Simulation summary

Crystal, Symmetry, Functional, Volume per atom [Å³ per atom], experiment
monoclinic Tl2Cu3Br8, C2/m, r2SCAN+rVV10, 28.9, -
tetragonal Sr2ScMg3Sn4, P-4m2, r²SCAN, 28.5, -
orthorhombic Cs2Pa2S5, Cmce, r2SCAN+rVV10, 27.3, -
orthorhombic CuHgPtO4, Imma, r²SCAN, 12.5, -
MoMnAlC, P-3m1, r²SCAN, 12.3, -
monoclinic C8H13NO3S, P2_1, r2SCAN+rVV10, 9.2, -
Cs2AgSbI6, Fm-3m, r2SCAN+rVV10, 42.2, -
tetragonal TaV2Au2, I4/mmm, r²SCAN, 16.2, -
orthorhombic YbPtGe, Pnma, r²SCAN, 19.1, -
monoclinic Ba6Ga2O, P2_1/c, r²SCAN, 38.6, -
tetragonal TiCo3Ir2Al2, P-4m2, r²SCAN, 13.0, -
monoclinic Yb2UTaO6, C2/m, r2SCAN+U, 13.8, -
LaZrNi10, Pmmm, r²SCAN, 13.2, -
rhombohedral KPuO2, R-3m, r²SCAN, 17.4, -
orthorhombic PdTe2, Pnma, r2SCAN+rVV10, 24.9, "PdTe2 (P-3m1): volume = 23.90 Å³/atom (113 K, diffraction)"
orthorhombic PdPtP, Pnma, r²SCAN, 15.1, -
rhombohedral Ag12Te6Se, R-3, r²SCAN, 23.6, -
monoclinic Y4AlGe4, C2/m, r²SCAN, 21.9, -
orthorhombic Sc3Te, Pnma, r²SCAN, 24.2, -
rhombohedral AgPb2PuO6, R3, r²SCAN, 15.4, -
triclinic Na2NbS3, P-1, r²SCAN, 19.8, -
Bi2O2S, I4/mmm, r²SCAN, 17.7, -
monoclinic In8Ga2Sn, C2/m, r²SCAN, 25.4, -
rhombohedral MnCo, R-3m, r²SCAN, 12.7, -
hexagonal YbIr3B2, P6/mmm, r²SCAN, 13.2, -
monoclinic Rb2KPaO4, P2/m, r²SCAN, 19.4, -
monoclinic Sc6PdAl3, P2_1/m, r²SCAN, 20.1, -
Cs3AgCa2F9, C2/m, r²SCAN, 18.2, -
tetragonal La2Ir2In, P4/mbm, r²SCAN, 23.8, -
rhombohedral V(OH)Cl, R3m, r2SCAN+U+rVV10, 13.0, -
orthorhombic Au4Si, C222_1, r²SCAN, 18.3, -
orthorhombic LaEu3V4O16, C222, r²SCAN, 14.2, -